* Nb2Pd (space group Fmmm, orthorhombic): PET-OMat-S (machine-learned potential) V/N 17 Å^3/atom
* Ti2Nb2Ge3 (space group R-3m, rhombohedral): PBEsol+DMFT calculated E_gap 0.0 eV
* gallium orthoniobate (space group C2/m, monoclinic), +1.5% uniaxial strain along [100], other dimensions held: DFT (LDA) (remark: doubtful) hole effective mass mh* harmonically averaged over directions 2.683 m_0
* VZrS2Se2 (space group P-3m1, trigonal), at 2 GPa: DFT (LDA) (remark: doubtful: the average over energy may be far from the value at the Fermi level itself, and can even change the other way) mean density of states in a window of roughly ±0.2 eV centred on EF 0.433 states/eV per atom, spin polarization near EF 12.55 %
* Al6N5P (space group R3): PET-OMAD-S (machine-learned potential) V/N 12 Å^3/atom
* C2H2N2O (space group Pnma, orthorhombic), at 3 GPa: B1WC calculated E_gap 5.1 eV
* NbVSSe3 (space group P3m1, trigonal): rev-vdW-DF2 mean density of states in a window of roughly ±0.2 eV centred on EF 0.644 states/eV per atom, spin polarization near EF -2.36 %, maximum atom-resolved spin moment 0.468 μB
* C10H24Cu2N4O8 (space group P-1, triclinic), at 2 GPa: r2SCAN+D4 (remark: not the ground state) V/N 8 Å^3/atom [experimental value: C10H24Cu2N4O8 (P-1) at ambient pressure: volume 8.57 Å³/atom (123 K, diffraction)]
* Freon 12 (space group Fdd2, orthorhombic): GW (G0W0@HSE06) calculated E_gap 10.4 eV
* Ni6Al5Ge (space group Cmmm, orthorhombic): PET-OMat-S (machine-learned potential) bulk elastic modulus 157 GPa
* MgHgSi2As4 (space group Ama2, orthorhombic): PET-OMAD-S (machine-learned potential) formation energy per atom -0.1 eV/atom
* Fr3HF2 (space group P-3m1, trigonal): PBEsol+SOC calculated lowest direct bandgap 2.784 eV
* CuSn4 (space group P3121, trigonal): DFT-PBEsol bulk elastic modulus 60 GPa
* PdNi2B (space group Cmcm, orthorhombic): GAM mean density of states in a window of roughly ±0.2 eV centred on EF 0.614 states/eV per atom
* Au3AgIn3Sn2 (space group C2221, orthorhombic): DFT-r2SCAN theoretical density 10.07 g/cc, mean NN distance 2.799 Å, a-axis length 6.594 Å, b 19.41 Å, lattice constant c 6.597 Å
* Mo4CrMn3 (space group P4/mmm, tetragonal), +3% biaxial strain in the (001) plane, other dimensions held: DFT-PBEsol mean density of states in a window of roughly ±0.2 eV centred on EF 1.315 states/eV per atom, spin polarization near EF 47.49 %, maximum atom-resolved spin moment 1.136 μB, energy relative to the unstrained structure 36.94 meV/atom, direction-averaged in-plane stress σip (positive for tension) 13.33 GPa
* TaNbN2 (space group Imm2, orthorhombic), -2% biaxial strain in the (001) plane: HSE06@PBE calculated E_gap 0.8 eV
* GaB4N2P3 (space group R3m, rhombohedral): DFT-HSE06 calculated E_gap 0.0 eV
* Nb2PtAg3 (space group Pmm2, orthorhombic): DFT-HSE06 (remark: doubtful: it includes the strain energy of another functional's geometry) formation energy per atom 0.0 eV/atom
* K2HfTaO6 (space group P4/mmm, tetragonal): DFT-r2SCAN second-order elastic constant C33 396.9 GPa, second-order elastic constant C44 78.64 GPa, Hill-averaged Poisson ratio 0.254, polycrystalline P-wave velocity 6.941 km s⁻¹, isotropic aggregate VS 3.984 km s⁻¹, Debye characteristic temperature from elastic data 553.9 K
* C8H20AuF6N4P (space group C2/m, monoclinic), at 1 GPa: TPSSh calculated E_gap 4.4 eV
* RbUO3Cl (space group P21/m, monoclinic), +2% uniaxial strain along [100]: DFT-r2SCAN largest Rb–ligand distance in the first coordination shell 3.686 Å, average Poisson strain -0.496 %
* Cd5S4Se (space group R3m), +1% biaxial strain in the (0001) plane: LAK conduction-band effective mass 0.16 m_0
* Sn2CdS3 (space group Cmmm, orthorhombic), Cmmm order: MACE-MPA-0 (machine-learned potential) bulk elastic modulus 56 GPa
* PtMoO4 (space group P2/c), on the lattice of NiMoO4: mTASK calculated E_gap 0.0 eV
* Cs2PbZn2S4 (space group C2/m, monoclinic): DFT-HSE06 calculated lowest direct bandgap 2.644 eV
* BaInSiF (space group P4/nmm, tetragonal): rSCAN (remark: doubtful: it includes the strain energy of another functional's geometry) formation energy per atom -1.7 eV/atom
* Li2SrGeS3Se (space group Cm, monoclinic), on the lattice of Li2BaGeS3Se: DFT-HSE06 calculated lowest direct bandgap 3.069 eV, hole effective mass mh* harmonically averaged over directions 0.880 m_0
* Ta5W4 (space group I4/mmm, tetragonal): OFR2 (remark: doubtful: it includes the strain energy of another functional's geometry) formation energy per atom -0.1 eV/atom
* ZrScP4 (space group P6/mmm, hexagonal): BEEF-vdW formation energy per atom -0.4 eV/atom
* stannic sulfide (space group P21/c, monoclinic): r2SCAN+rVV10 V/N 30 Å^3/atom
* BiSbS3, sheet: DFT-PBEsol calculated lowest direct bandgap 1.229 eV